Computed values

KO3Br in R3m, #160 was studied in r²SCAN+D3(BJ)-ATM, where its total (electronic + ionic) dielectric constant equals 6. As measured, it has a static permittivity of 7.3 (298 K, at 2 MHz).

Within HSE06, substitutional carbon on the arsenic site in a sheet of BAs (sublattice concentration 1/16) (remark: doubtful: the run may have ended in a false, metastable or unconverged electronic or spin state) is found to have a theoretical widest DOS gap near the Fermi level EF of 1.104 eV, a theoretical gap between the highest occupied and lowest unoccupied levels of 0.000 eV, a net magnetic moment of the simulation cell (spin only) of 1 μB and a largest on-site spin moment of 0.059 μB.

Within HSE06@PBE, the PbLi2GeS4 (100) surface in I-42m, #121 (t_film = 9.7 Å) is found to have an E_vac − E_CBM of 4.0 eV.

the monoclinic Ga2O3 (100) surface (t_film = 11.9 Å) was studied in PBE0@PBE, where its theoretical direct gap Eg,dir equals 4.726 eV. When bulk Ga2O3 (β, C2/m) is measured, the smallest direct gap is 4.9 eV (ARPES).

A thin (001)-oriented layer of Cu5Au (approximately 13 Å thick, {111} in cubic notation) was studied in LDA, where its WF equals 5.1 eV.

Within PBE, the TiCs2Cl6 (111) surface in Fm-3m, #225 (t_film = 11.8 Å) is found to have a theoretical Eg of 2.3 eV. As measured, TiCs2Cl6 (Fm-3m) has an optical gap of 2.54 eV (film, optical absorption onset).

Within revPBE, the NiRh2Fe (11-20) surface in P-6m2, #187 (t_film = 7.8 Å) (remark: doubtful: it includes the strain energy of another functional's geometry) is found to have a γ_surf of 2.3 J/m².

the ordered Sn0.5Ge0.5 (11-20) surface in R-3m, #166 (d_slab = 6.6 Å, hydrogen termination) was studied in PBE, where its theoretical Eg equals 0.8 eV.

TiNbO4 in I-4m2 was studied in PBE, where its largest on-site spin moment equals 0.452 μB.

the γ-AlH3 (010) surface (t_film = 11.0 Å) was studied in PBE, where its theoretical Eg equals 2.9 eV. Experiment gives bulk AlH3 (R-3c) an optical gap of 3.72 eV (powder, UV-vis diffuse reflectance absorption edge).

Within SevenNet-0 (machine-learned potential), GaZnMgCuS4 in I-4, #82 is found to have a V/N of 20 Å³ per atom.

The (11-20) surface of In2PAs in P3m1 (8.4 Å film) was studied in PBEsol, where its E_vac − E_CBM equals 4.0 eV.